HSEsol run on rock salt lead sulfide (remark: without LO-TO splitting) finished: top zone-centre optical mode = 59 cm⁻¹; vs observed: highest zone-centre phonon = 65 cm⁻¹ (at 300 K)
HSEsol run on ordered CdSe0.75S0.25 in Pmn2_1 (remark: without LO-TO splitting) finished: top zone-centre optical mode = 276 cm⁻¹